C22H17N (C2): calculated and measured properties

Volume. Calculations give 9.28 Å³/atom with r2SCAN+rVV10, 9.325 Å³/atom with r2SCAN+D3(BJ), 9.34 Å³/atom with rVV10, 8.996 Å³/atom with PET-OMAD-S+D3(BJ) (machine-learned potential), 9.435 Å³/atom with r2SCAN+D3(BJ)-ATM and 9.562 Å³/atom with HSE06+D3. Measurements give 9.67 Å³/atom (133 K, diffraction).